crystal  space group  expt.  functional  result
Tl-2212 (Tl-2212)  -  a = 3.85, c = 29.55 Å (2212, tetragonal)  MS2  length of lattice vector a 3.855 Å; c 29.803 Å
Ba2 Bi1 In1 Se5  Cmc21  a = 4.328, b = 19.117, c = 13.181 Å (293 K, diffraction, on the paper's own axes)  r²SCAN+D4  length of lattice vector a 4.329 Å; b 19.163 Å; c 13.284 Å
karrooite (magnesium dititanate)  -  a = 3.745, b = 9.749, c = 9.991 Å (powder XRD, on the paper's own axes)  r²SCAN+D3  length of lattice vector a 3.722 Å; b 9.695 Å; c 9.974 Å
Ba1 Sn5  P6/mmm  a = 5.368, c = 7.097 Å (hexagonal, AlB2-derived variant, 300 K, powder x-ray diffraction with Si internal standard)  LDA  length of lattice vector a 5.281 Å; c 6.974 Å
Cd1 Cs1 Dy1 Se3  Cmcm  a = 4.242, b = 15.827, c = 11.083 Å (153 K, diffraction, on the paper's own axes)  r²SCAN+rVV10  length of lattice vector a 4.239 Å; b 15.825 Å; c 11.058 Å
B19 TiPt  Pmma  a = 4.592, b = 2.761, c = 4.838 Å (powder, on the paper's own axes)  rVV10  length of lattice vector a 4.669 Å; b 2.802 Å; c 4.904 Å
Sc5Ga3  P63/mcm  a = 8.067, c = 6.036 Å (Si3Mn5 type)  RPBE  length of lattice vector a 8.191 Å; c 6.019 Å
Mn3O4 (manganese(II,III) oxide)  I41/amd  a = 5.762, c = 9.47 Å (hausmannite)  vdW-DF2  length of lattice vector a 5.860 Å; c 9.708 Å
Rh2 Sn1 V1  I4/mmm  a = 4.062, c = 7.291 Å (diffraction)  PBE0  length of lattice vector a 4.192 Å; c 6.933 Å
Ge2 Mn1 Na2 Se6  I4/mcm  a = 7.772, c = 19.077 Å (153 K, diffraction)  GGA-PBE  length of lattice vector a 7.967 Å; c 19.173 Å
Cl3 Cs1 In1  I4/m  -  vdW-DF-cx  length of lattice vector a 16.895 Å; c 10.993 Å
pyrite-type manganese diselenide  Pa-3  a = 6.42 Å (pyrite)  revPBE  length of lattice vector a 6.437 Å
spinel manganese ferrite  Fd-3m  a = 8.499 Å (jacobsite, spinel, 298 K, X-ray diffraction)  revPBE  length of lattice vector a 8.529 Å
B9 Ba1 Li1 O15  R-3c  a = 10.964, c = 17.033 Å (293 K, diffraction)  HSE06+D3  length of lattice vector a 10.957 Å; c 16.982 Å
B6 Br1 K3 O10  R3m  a = 10.115, c = 8.859 Å (single crystal)  MS2  length of lattice vector a 10.095 Å; c 8.880 Å
Gd1 Pt2  Fd-3m  a = 7.634 Å (diffraction)  r²SCAN  length of lattice vector a 7.697 Å
Zn3As2 (zinc arsenide)  P42/nmc  a = 8.34, c = 11.78 Å (D5_9 type)  GGA-PBE  length of lattice vector a 8.442 Å; c 11.886 Å
CoP3 (cobalt triphosphide)  Im-3  a = 7.707 Å (skutterudite, 298 K)  MS2  length of lattice vector a 7.699 Å
LaOBr (lanthanum oxybromide)  P4/nmm  a = 4.145, c = 7.359 Å (PbFCl type)  HSE06  length of lattice vector a 4.076 Å; c 8.516 Å
2-manganese tetraphosphide  -  a = 5.861, b = 5.104, c = 5.836 Å (diffraction, on the paper's own axes)  r²SCAN  length of lattice vector a 5.102 Å; b 5.822 Å; c 5.853 Å; interaxial angle alpha 107.23 deg
Sn3 Zr5  P63/mcm  a = 8.461 Å (Mn5Si3 type)  PBE+D3  length of lattice vector a 8.447 Å; c 5.724 Å
α-BaZn2As2  Pnma  a = 10.01, b = 4.246, c = 10.91 Å (diffraction, on the paper's own axes)  SCAN  length of lattice vector a 10.000 Å; b 4.235 Å; c 10.836 Å
Cl1 O3 Pb1 V1  Pnma  a = 10.058, b = 5.289, c = 7.187 Å (single crystal, 298 K, single-crystal X-ray diffraction, on the paper's own axes)  r²SCAN  length of lattice vector a 10.204 Å; b 5.280 Å; c 7.174 Å
garnet-type Co3Al2Si3O12  -  a = 11.459 Å (diffraction)  vdW-DF2  length of lattice vector a 11.719 Å
LiGaSe2  Pna21  a = 6.832, b = 8.237, c = 6.535 Å (diffraction, on the paper's own axes)  MS2  length of lattice vector a 6.874 Å; b 8.234 Å; c 6.576 Å
inverse Heusler Fe2CoSi  -  a = 5.64 Å (polycrystal, 295 K, powder X-ray diffraction)  r²SCANh  length of lattice vector a 5.579 Å
OsGe2 (osmium digermanide)  C2/m  -  BLYP  length of lattice vector a 9.224 Å; b 3.232 Å; c 7.899 Å; lattice parameter β 119.28 deg
Ba2V4Te3O18  C2/c  -  HSE06+D3  length of lattice vector a 19.622 Å; b 5.535 Å; c 14.665 Å; lattice parameter β 98.97 deg
NdVO4 (neodymium vanadate)  I41/amd  a = 7.33, c = 6.43 Å (diffraction)  LDA  length of lattice vector a 7.264 Å; c 6.340 Å
Pt3 Ta1  P21/m  -  OFR2  length of lattice vector a 4.876 Å; b 5.539 Å; c 9.292 Å; lattice parameter β 100.62 deg
hexagonal lanthanum bromide  -  a = 7.97, c = 4.51 Å (Y(OH)3 type)  optB86b-vdW  length of lattice vector a 7.926 Å; c 4.504 Å
rock-salt hafnium carbide  Fm-3m  a = 4.64 Å (powder, X-ray diffraction)  GGA-PBE  length of lattice vector a 4.651 Å